Computed values

At the MACE-MPA-0 (machine-learned potential) level, monoclinic Ca$_{2}$YNbO$_{6}$ (space group Cc) (remark: without LO-TO splitting) shows a highest zone-center phonon frequency of 730 cm-1.
At the DFT (PBEsol) level, Cu3SbS4 (space group I-43m) shows a calculated band gap of 0.00 eV. Measurements on Cu3SbS4 (famatinite, I-42m) find a band gap of 0.74 eV (298 K).
At the BLYP level, rutile-type silicon(IV) oxide shows a calculated band gap of 4.82 eV. Measurements on it find an optical gap of 8.75 eV (single crystal, 290 K, optical absorption threshold).
According to SevenNet-0 (machine-learned potential), monoclinic Co$_{2}$PtNiSi$_{4}$ (space group Pm) has a bulk modulus of 175 GPa.
According to DFT (PBE), Zn2GeP2I2 (space group C2) has a calculated smallest direct gap of 0.936 eV.
At the DFT (PBEsol) level, W4Mo3 (space group C2/m) shows a formation energy of 0.00 eV/atom.
According to r2SCAN meta-GGA, L12 Pd$_{3}$Au (+1% biaxial strain in the (110) plane) has a calculated band gap of 0.00 eV.
According to PBEsol+D3(BJ), Al3Se2S (space group Cm) (remark: doubtful) has a mean electron effective mass of 0.44 m_e.
According to MACE-MPA-0+D3(BJ) (machine-learned potential), rhombohedral Al$_{5}$As$_{3}$Sb$_{2}$ (space group R3m) has a lowest optical phonon at the zone centre (negative if imaginary) of 40.41 cm⁻¹.
At the PET-OMat-S (machine-learned potential) level, rutile-type vanadium difluoride (remark: without LO-TO splitting) shows a highest zone-center phonon frequency of 477 cm-1.
At the DFT (PBE) level, rhombohedral SnGeSe$_{2}$ (space group R-3m) (+1.5% uniaxial strain along [1-100]) shows a calculated band gap of 0.00 eV.
According to DFT (PBEsol), monoclinic MgCd$_{2}$ZnO$_{4}$ (space group Pm) has a lattice constant a of 5.271 Å, a lattice constant b of 3.405 Å, a lattice constant c of 6.123 Å, a density of 5.719 g/cm³, a mean distance to the nearest neighbour of 2.021 Å and a β of the conventional cell of 90.05 °.
According to DFT (PBE), monoclinic HfMo$_{2}$Cr (space group P2/m) (+3.38% shear strain between [010] and [100]) has a density of states within about 0.2 eV of the Fermi level of 0.846 states/eV per atom and a mean Fermi velocity of 4.389 10⁵ m/s.
At the DFT (PBE) level, rhombohedral Sc$_{5}$Ga$_{2}$N$_{7}$ (space group R-3m) shows a density of 4.973 g/cm³, a mean distance to the nearest neighbour of 2.217 Å, a lattice constant a of 3.166 Å, a lattice constant c of 53.35 Å and a mean distance from the Ga site to its 6 nearest neighbours of 2.185 Å.
According to DFT (PBEsol), rhombohedral MgBi$_{2}$TiS$_{6}$ (space group R3) has a formation energy of -0.84 eV/atom.
At the PW91 level, MnCoPd3Fe3 (space group Pmm2) shows a density of states within about 0.2 eV of the Fermi level of 0.892 states/eV per atom, a spin polarisation near the Fermi level of -65.82 % and a largest spin moment on one atom of 3.681 μB.
At the HSE06@PBE level, monoclinic WMoO$_{6}$ (space group Pc) (+1.2% shear strain between [001] and [010]) shows a calculated band gap of 3.38 eV.
According to DFT (PBE), Cd3Hg5S8 (space group P3m1) has a formation energy of -0.56 eV/atom.
At the rev-vdW-DF2 level, trigonal WMoSeTe$_{3}$ (space group P3m1) shows a volume of 24.1 Å³/atom.
According to PBE+U, monoclinic CaYFe$_{4}$O$_{7}$ (space group C2) has a lattice constant a of 8.704 Å, a lattice constant b of 8.968 Å, a lattice constant c of 6.216 Å and a β of the conventional cell of 133.7 °.
At the PET-MAD-S 1.6 (machine-learned potential) level, rhombohedral Sn$_{6}$GePb$_{9}$ (space group R3m) (remark: without LO-TO splitting) shows a highest zone-center phonon frequency of 175 cm-1.
According to optB88-vdW, tetragonal copper monoiodide (space group P4/nmm) (+2% uniaxial strain along [110]) has an energy relative to the unstrained cell of -0.248 meV/atom and a uniaxial stress, positive in tension of -0.134 GPa.
At the DFT-LDA level, monoclinic MoCu$_{5}$ (space group Cm) shows a formation energy of 0.18 eV/atom.
According to DFT (PBE), trigonal In$_{2}$GaAlN$_{4}$ (space group P3m1) has a shear modulus (Hill average) of 72.05 GPa, a Young's modulus (Hill average) of 185.5 GPa, an elastic constant C11 of 241.6 GPa, an elastic constant C12 of 96.62 GPa and an elastic constant C13 of 83.61 GPa.